Computed values

MgFeAlO4 (Imma), Cl substituting for O (next to 2 Al, 1 Fe and 1 Mg), 1 in 16 by PBEsol+SOC -> calculated largest gap near E_F 1.004 eV, calculated highest occupied to lowest unoccupied eigenvalue gap 0.000 eV
In5Ga3P4As4 (Cm) by r2SCAN+rVV10 -> calculated largest gap near E_F 0.712 eV, calculated highest occupied to lowest unoccupied eigenvalue gap 0.712 eV
monoclinic Al₆PAs₅ (No. 5), neutral As monovacancy (V_{As}) (site 3 of 3), 48-atom cell by LDA (remark: doubtful: the moment doesn't fit the electron count, so bands are partly filled on this k-mesh) -> calculated largest gap near E_F 0.566 eV, calculated highest occupied to lowest unoccupied eigenvalue gap 0.000 eV
monoclinic Sn₃O₄ (No. 14), Sn-site Ga (Ga_{Sn}) (3-fold site), 1 in 12 by GW (G0W0 from r2SCAN) -> calculated largest gap near E_F 1.310 eV, calculated highest occupied to lowest unoccupied eigenvalue gap 1.310 eV [experiment: Sn3O4 (P21/c): band gap = 2.61 eV (nanostructure, diffuse reflectance)]
rhombohedral Cd₂Zn₂S₃Se (No. 160) by HISS -> calculated largest gap near E_F 2.633 eV, calculated highest occupied to lowest unoccupied eigenvalue gap 2.633 eV
AgBiW2O8 (I-4) by HSE06 -> calculated largest gap near E_F 3.881 eV, calculated highest occupied to lowest unoccupied eigenvalue gap 3.881 eV
TaCoCuAl (F-43m), Rh substituting for Co, 1 in 8 by HSE06 -> calculated largest gap near E_F 0.343 eV, calculated highest occupied to lowest unoccupied eigenvalue gap 0.343 eV
stannite Cu₂HgSiTe₄ (No. 121), Si-site C (C_{Si}), 1 in 4 by HSE06 -> calculated largest gap near E_F 0.513 eV, calculated highest occupied to lowest unoccupied eigenvalue gap 0.513 eV
triclinic MgHgS₂ (No. 1), Mg-site Cd (Cd_{Mg}) (site 1 of 2), 1 in 8 by r2SCAN -> calculated largest gap near E_F 1.387 eV, calculated highest occupied to lowest unoccupied eigenvalue gap 1.387 eV
tetragonal BeCdO₂ (No. 122), O-site N (N_{O}), 3.12% N by r2SCAN -> calculated largest gap near E_F 1.062 eV, calculated highest occupied to lowest unoccupied eigenvalue gap 1.062 eV
tetragonal scheelite BiVO4 (I41/a), Te substituting for V, 1 in 4 by HSE06 -> calculated largest gap near E_F 0.961 eV, calculated highest occupied to lowest unoccupied eigenvalue gap 0.926 eV, total magnetization of the cell 1 Bohr magnetons, largest atomic spin magnetic moment 0.221 Bohr magnetons
Cs2PoI6 (Fm-3m), Hf substituting for Po, 1 in 4 by HSE06 -> calculated largest gap near E_F 2.291 eV, calculated highest occupied to lowest unoccupied eigenvalue gap 2.291 eV
fergusonite LuNbO₄, Nb-site Ru (Ru_{Nb}), 12.5% Ru by HSE06 -> calculated largest gap near E_F 2.160 eV, calculated highest occupied to lowest unoccupied eigenvalue gap 2.160 eV, total magnetization of the cell 1 Bohr magnetons, largest atomic spin magnetic moment 0.557 Bohr magnetons
trigonal GaAl₅As₃Sb₃ (No. 156), As-site P (P_{As}) (next to 1 Al and 3 Ga), 1 in 12 by PBE0 -> calculated largest gap near E_F 1.345 eV, calculated highest occupied to lowest unoccupied eigenvalue gap 1.345 eV
MgCu2SiSe4 (Pmn21), Fe substituting for Mg, 1 in 8 by M08-SO (remark: doubtful: the step to a band edge, which was taken from another method's bands, may not hold here) -> calculated largest gap near E_F 4.245 eV, calculated highest occupied to lowest unoccupied eigenvalue gap 4.245 eV
monoclinic CsAlTe₃ (No. 14), Cs-site Rb (Rb_{Cs}), 1 in 8 by HSE06 -> calculated largest gap near E_F 2.220 eV, calculated highest occupied to lowest unoccupied eigenvalue gap 2.220 eV
PbCd5S3Te3 (Cm), neutral Te vacancy (next to 2 Cd and 2 Pb), 36-atom cell by DD-PBE0+SOC -> calculated largest gap near E_F 1.175 eV, calculated highest occupied to lowest unoccupied eigenvalue gap 1.175 eV
scheelite LiYF₄, Y-site La (La_{Y}), 1 in 4 by r2SCAN+D3(BJ) -> calculated largest gap near E_F 7.759 eV, calculated highest occupied to lowest unoccupied eigenvalue gap 7.759 eV [experiment: undoped LiYF4 (scheelite, I41/a): band gap = 10.0 eV]
trigonal CsScHgF₆ (No. 149) by LDA -> calculated largest gap near E_F 3.274 eV, calculated highest occupied to lowest unoccupied eigenvalue gap 3.274 eV
hexagonal perovskite Ba₅Ta₄O₁₅, O-site Si (Si_{O}) (site 3 of 3), 1 in 15 by HSE06 (remark: doubtful: the moment doesn't fit the electron count, so bands are partly filled on this k-mesh) -> calculated largest gap near E_F 1.121 eV, calculated highest occupied to lowest unoccupied eigenvalue gap 0.000 eV, total magnetization of the cell 1 Bohr magnetons, largest atomic spin magnetic moment 0.255 Bohr magnetons [experiment: undoped Ba5Ta4O15 (P-3m1): band gap = 4.5 eV (powder, diffuse reflectance)]
hexagonal diamond Si (No. 194), substitutional W atom (W_{Si}), 1 in 36 by r2SCANh -> calculated largest gap near E_F 1.107 eV, calculated highest occupied to lowest unoccupied eigenvalue gap 1.107 eV, total magnetization of the cell 2 Bohr magnetons, largest atomic spin magnetic moment 1.329 Bohr magnetons [experiment: undoped Si (4-layer polytype, P63/mmc): band gap = 1.2 eV (optical transmission)]
cubic SiC₂N₄ (No. 224) by AM05 -> calculated largest gap near E_F 4.304 eV, calculated highest occupied to lowest unoccupied eigenvalue gap 4.304 eV
Pt₃NiO₈, neutral O monovacancy (V_{O}) (next to 1 Ni and 2 Pt) in a sheet, 36-atom cell by AM05 (remark: doubtful: the cell isn't fully relaxed) -> calculated largest gap near E_F 0.477 eV, calculated highest occupied to lowest unoccupied eigenvalue gap 0.477 eV
monoclinic Mg₂PbSnS₄ (No. 10) by PBE0 -> calculated largest gap near E_F 1.735 eV, calculated highest occupied to lowest unoccupied eigenvalue gap 1.735 eV
monoclinic Ga₄BNP₄ (No. 8), neutral P monovacancy (V_{P}) (site 1 of 4), 30-atom cell by HSE06 -> calculated largest gap near E_F 0.797 eV, calculated highest occupied to lowest unoccupied eigenvalue gap 0.797 eV, total magnetization of the cell 1 Bohr magnetons, largest atomic spin magnetic moment 0.177 Bohr magnetons
HfO2 (P42/nmc) by DSH -> calculated largest gap near E_F 7.404 eV, calculated highest occupied to lowest unoccupied eigenvalue gap 7.404 eV [experiment: HfO2 (monoclinic, P21/c): band gap = 5.7 eV]
HfPtS₃Se, freestanding sheet by r2SCAN -> calculated largest gap near E_F 1.141 eV, calculated highest occupied to lowest unoccupied eigenvalue gap 1.141 eV
monoclinic InNbO₄, In-site Tl (Tl_{In}), 1 in 4 by vdW-DF3-opt1 -> calculated largest gap near E_F 2.599 eV, calculated highest occupied to lowest unoccupied eigenvalue gap 2.599 eV
In3GaP2As2 (P-4m2), Pb substituting for In (site 3 of 3), 1 in 12 by DD-r2SCANH -> calculated largest gap near E_F 0.341 eV, calculated highest occupied to lowest unoccupied eigenvalue gap 0.000 eV
orthorhombic SrLu₂O₄ (No. 63), Sr-site In (In_{Sr}), 1 in 4 by r2SCAN -> calculated largest gap near E_F 1.479 eV, calculated highest occupied to lowest unoccupied eigenvalue gap 0.461 eV
trigonal GaAl₃P₂As₂ (No. 156), neutral As antisite on the P site (As_{P}) (next to 4 Al), 32-atom cell by HSE06 -> calculated largest gap near E_F 2.063 eV, calculated highest occupied to lowest unoccupied eigenvalue gap 2.063 eV
tetragonal Rb₂N₃I (No. 127), I-site Se (Se_{I}), 1 in 8 by TPSSh -> calculated largest gap near E_F 3.061 eV, calculated highest occupied to lowest unoccupied eigenvalue gap 1.291 eV, total magnetization of the cell 1 Bohr magnetons